Computed values

DFT (PBE) predicts that delafossite CuRhO2 [R-3m] has a cell parameter a of 3.122 Å and a length of lattice vector c of 17.15 Å. In the lab, it shows a = 3.082, c = 17.094 Å (powder X-ray diffraction at room temperature).

r2SCAN+rVV10 gives the (110) surface of B2 MgSc [Pm-3m] (10.1 Å film) an electronic density of states near the Fermi level (within about 0.2 eV) of 1.391 states/eV per atom.

revTPSS predicts that a 2D sheet of SiP (silicon phosphide) has an IP of 5.80 eV.

r2SCAN meta-GGA predicts that the (110) surface of zinc-blende InP [F-43m] (12.6 Å film) has an IP of 5.43 eV. As measured, it has an ionisation energy of 5.69 eV ((110) face, photothreshold).

r2SCAN meta-GGA predicts that a 2D sheet of Sb₂Se₃ (antimony selenide) has an IP of 5.84 eV.

r2SCAN meta-GGA predicts that a substitutional tellurium impurity at the antimony site (Te_Sb) in ordered InP₀.₂₅As₀.₅Sb₀.₂₅ [R3m] (1 in every 4 substituted) has a calculated gap between the highest occupied and lowest unoccupied levels of 0.000 eV.

DFT (PBE) gives a substitutional indium impurity at the copper site (In_Cu) (5-fold site) in YBa₂Cu₃O₇ [Pmmm] (8.33% In doping) an electronic density of states near the Fermi level (within about 0.4 eV) of 0.263 states/eV per atom.

DFT-LDA gives a 2D sheet of PbSnO₂ [P4mm] (1L) (remark: doubtful) an IP of 4.59 eV.

DFT (PBE) gives ReFe3 [P63/mmc] an electronic density of states near the Fermi level (within about 0.4 eV) of 1.050 states/eV per atom.

PBEsol+D3(BJ) predicts that the (100) ordered Cd₀.₂Zn₀.₈Se surface [I-4m2] (film thickness 8.0 Å) has an IP of 5.56 eV.

DFT (PBEsol) predicts that a (110)-oriented surface of Se (selenium) [Pbam] (film thickness 18.1 Å) (remark: doubtful) has an electronic density of states near the Fermi level (within about 0.2 eV) of 0.440 states/eV per atom.

DFT-LDA gives ordered Sc₀.₇₅Al₀.₂₅N [Pm-3m] an E_form of -2.03 eV/atom.

GFN1-xTB (tight binding) predicts that Ti₄CN₃ [Pm-3m] has a Debye temperature from elastic constants of 735.2 K.

PET-OMat-S (machine-learned potential) gives ZrCo6Ge6 [P6/mmm] a V/N of 13.3 Å³/atom. In experiments on it, the volume is 13.32 Å³/atom (diffraction).

DFT (PBE) gives the (010) polar orthorhombic hafnium oxide surface [Pca2₁] (film thickness 15.2 Å) an electron affinity (EA) of 3.48 eV. In experiments on HfO2 (phase not stated), the electron affinity is 2.7 eV.

PBE+D3(BJ) predicts that the (11-20) MgZn₂O₃ surface [P3m1] (film thickness 6.5 Å) has an IP of 5.71 eV.

DFT (PBEsol) gives a (100)-oriented surface of white tin (tin) (film thickness 14.8 Å) an electronic density of states near the Fermi level (within about 0.4 eV) of 0.608 states/eV per atom.

DFT (PBE) predicts that NbWS₄ [Pmma] (remark: doubtful: it includes the strain energy of another functional's geometry) has an E_form of -0.92 eV/atom.

PBE+D3(BJ) gives a 2D sheet of VSnSe₄ [C2/m] (1L) (remark: doubtful) a degree of spin polarisation around E_F of 65.28 %.

PW91 gives neutral copper at an interstitial site (Cuᵢ) in ordered In₀.₅Ga₀.₃₇₅Al₀.₁₂₅N [Cm] (32-atom cell, μ_i = μ_i(pure element)) (remark: doubtful: it includes the strain energy of another functional's geometry) an energy of formation of 3.99 eV.

rev-vdW-DF2 predicts that a 2D sheet of tungstenite (tungsten disulfide) [P6₃/mmc] (1L) has a m_e* of 0.32 m0.

MACE-MPA-0 (machine-learned potential) gives TiCoSi [P-62m] a V/N of 12.9 Å³/atom.

RPBE gives the (11-20) Sn₂AsI surface [R-3m] (film thickness 8.5 Å) an electronic density of states near the Fermi level (within about 0.2 eV) of 0.127 states/eV per atom.

rev-vdW-DF2 predicts that the (0001) ordered Zr₀.₂₅Ti₀.₇₅ surface [P6₃/mmc] (film thickness 9.4 Å) (remark: doubtful: it includes the strain energy of another functional's geometry) has a surface formation energy of 2.03 J m⁻².

MACE-MPA-0 (machine-learned potential) predicts that a substitutional palladium impurity at the cobalt site (Pd_Co) in ScZrCo₄ [F-43m] (1 in every 16 substituted) has a ΔE_sub of -0.27 eV.

r2SCAN meta-GGA predicts that a neutral selenium-site vacancy (V_Se) (site 2 of 4) in a sheet of GeSb₂Se₄ (28-atom supercell) (remark: doubtful) has an IP of 4.88 eV.

DFT (PBEsol) gives the (11-20) surface of GaAlInP3 [P3m1] (5.9 Å film) a mean NN distance of 2.370 Å, a vertical distance between the film's topmost and bottommost nuclei of 4.656 Å and a separation of the closest pair of atoms of 2.321 Å.

DFT (PBEsol) gives a neutral Te-on-Sb antisite (next to 4 Se and 2 Te) in Sb4Se3Te3 [P-1] (30-atom cell) a calculated gap between the highest occupied and lowest unoccupied levels of 0.000 eV.

HSE06+D3(BJ)-ATM gives a substitutional vanadium impurity at the titanium site in Hf₃ZrTi₂N₆ [P-1] (1 in every 4 substituted) (remark: doubtful) a total magnetic moment per cell of 1.704 μ_B.

SevenNet-l3i5+D3(BJ) (machine-learned potential) predicts that the (11-20) ordered In₀.₆Al₀.₄P₀.₄As₀.₆ surface [R3m] (film thickness 8.3 Å) has a surface formation energy of 0.79 J m⁻².

Stillinger-Weber (force field) predicts that CdHgZnTe₃ [Imm2] has a V/N of 31.9 Å³/atom.

revPBE gives Ag₂CuSn [Pmm2] an electronic density of states near the Fermi level (within about 0.4 eV) of 0.274 states/eV per atom.